Simulation summary

| Crystal | Space group | Case | Functional | Remark | Result | experimental value |
|---|---|---|---|---|---|---|
| SnGe3Te4 | Pm-3m | - | PBEsol | - | Hill-averaged shear modulus G_H 41.67 GPa; Hill Young's modulus E_H 99.52 GPa | SnGe3Te4 (alloy, R3m): shear modulus 16.5 GPa (resonant ultrasound spectroscopy at room temperature), Young's modulus 42.9 GPa (resonant ultrasound spectroscopy at room temperature) |
| α-diniobium carbide(100) | Pnma | 16.3 Å film | PBE | doubtful: it includes the strain energy of another functional's geometry | γ_surf 3.13 J m-2 | - |
| SrAg4PbO4 | C2 | nitrogen incorporated on the oxygen sublattice (3-fold site), 1 in 12 | r2SCAN+rVV10 | - | net μ_spin per cell 1 μ_B; highest spin magnetic moment among all atomic sites 0.536 μ_B | - |
| MgCd2Zn3O6 | Pm | - | PBE | doubtful: the gap is so narrow that the bands may be inverted | hole effective mass m_h* harmonically averaged over directions 0.874 m_e | - |
| Sn2S3Te | P3m1 | - | LDA | - | DOS within ~0.4 eV of E_F 0.260 states/eV per atom | - |
| CdZnIn4O8 | F-43m | nitrogen incorporated on the oxygen sublattice (next to 1 Cd and 3 In), 12.5% N | PBEsol | - | net μ_spin per cell 1 μ_B; highest spin magnetic moment among all atomic sites 0.421 μ_B | - |
| MnSb (manganese antimonide) | - | (10-10)-oriented slab, about 10 Å thick, with Bi for the outermost Sb | r2SCAN | - | DOS within ~0.2 eV of E_F 0.410 states/eV per atom; spin polarization near the Fermi level -11.62 %; highest spin magnetic moment among all atomic sites 3.753 μ_B | - |
| HfZr2N3 | Pmmn | - | MACE-MPA-0 (machine-learned potential) | - | volume per atom 12.0 Å³/atom | - |
| layered LiCoO2 | R-3m | (11-20) surface, 7.0 Å film | LAK | - | electron affinity (EA) 4.39 eV | - |
| tetragonal copper(I) sulfide(001) | - | 5.2 Å film | r2SCAN | - | valence band maximum below the vacuum level 4.64 eV | - |
| InGaSe2 | R3m | freestanding sheet, 4 layers | PBE+D3(BJ) | doubtful | electron affinity (EA) 4.97 eV | - |
| CoCu4 | C2/m | - | PBEsol | - | formation enthalpy 0.10 eV atom⁻¹ | - |
| CoNiSi2 | Pmn21 | (010) surface, 15.4 Å film | PBEsol | - | WF 4.96 eV | - |
| Pd2Zn | Pnma | neutral zinc antisite on the palladium site (site 1 of 2), 24-atom cell | PBEsol | - | DOS within ~0.4 eV of E_F 0.342 states/eV per atom | - |
| YInGa2Al4O12 | R3 | - | SevenNet-0 (machine-learned potential) | - | bulk modulus B_0 191 GPa | - |
| Ru2CoSn | Fm-3m | (110) surface, 6.5 Å film | r2SCAN | doubtful: it includes the strain energy of another functional's geometry | γ_surf 1.72 J m-2 | - |
| SnMgO2 | P21/m | neutral O vacancy (next to 3 Mg and 1 Sn), 32-atom cell, from the pure elements | r2SCAN | - | E_form 5.59 eV | - |
| LuHf2Zr(11-20) | P-6m2 | 9.7 Å film | MACE-MPA-0 (machine-learned potential) | - | γ_surf 1.43 J m-2 | - |
| Li3Ga2(0001) | R-3m | 9.2 Å film | WC | - | calculated E_g 0.00 eV | - |
| GaAl5As4Sb2 | P1 | zinc incorporated on the aluminum sublattice (site 3 of 5), 1 in 10 | PBEsol | - | a 4.038 Å; unit-cell parameter b 7.221 Å; c lattice constant 10.95 Å; average distance from the impurity site to the 4 nearest atoms 2.463 Å; lattice volume change on a per-atom basis -0.630 % | - |
| PdNiSi2(010) | Pmc2_1 | 11.7 Å film | r2SCAN | doubtful: it includes the strain energy of another functional's geometry | γ_surf 1.85 J m-2 | - |
| Mo4S7Se | Pm | - | PBE+D3(BJ) | - | a 5.477 Å; unit-cell parameter b 3.163 Å; c lattice constant 12.17 Å | - |
| TiTa3Al2C2 | P3m1 | neutral vacancy on the titanium sublattice, 32-atom cell, from the pure elements | TPSS | doubtful: it includes the strain energy of another functional's geometry | E_form 5.01 eV | - |
| Zn2NCl | R3m | - | PET-OMat-S+D3(BJ) (machine-learned potential) | - | formation enthalpy -0.40 eV atom⁻¹ | - |
| SnGeSiN4 | Pm | neutral Ge-on-Sn antisite (site 1 of 2), 28-atom cell | PBE | - | calculated largest eigenvalue gap in the neighborhood of the Fermi level 1.744 eV; calculated HOMO-LUMO gap 1.744 eV | - |
| Ta2MoCo | Fm-3m | - | rev-vdW-DF2 | doubtful: it includes the strain energy of another functional's geometry | formation enthalpy -0.14 eV atom⁻¹ | - |
| orthorhombic TiNiSi | Pnma | (001) surface, 7.0 Å film | PBE | - | γ_surf 2.56 J m-2 | - |
| SnSiO4(100) | P-42_1m | 8.9 Å film | HSE06@PBE | - | calculated E_g 3.79 eV | - |
| YbTlSSe | R3m | - | PET-OMat-S (machine-learned potential) | doubtful: it relaxed to a cell whose proportions differ from the given one's by over 8% | formation enthalpy -1.44 eV atom⁻¹ | - |
| chalcopyrite BeSnP2(110) | - | 9.5 Å film | PBE | - | electron affinity (EA) 4.66 eV | - |
| Pb2BiSb3O6S6 | P1 | - | PBEsol | - | θ_D from the mean sound velocity 246.1 K | - |
| HgCd2S2Se | P3m1 | Ga substituting for Cd (next to 1 S and 3 Se), 1 in 8 | PBE | - | substitution energy 0.32 eV | - |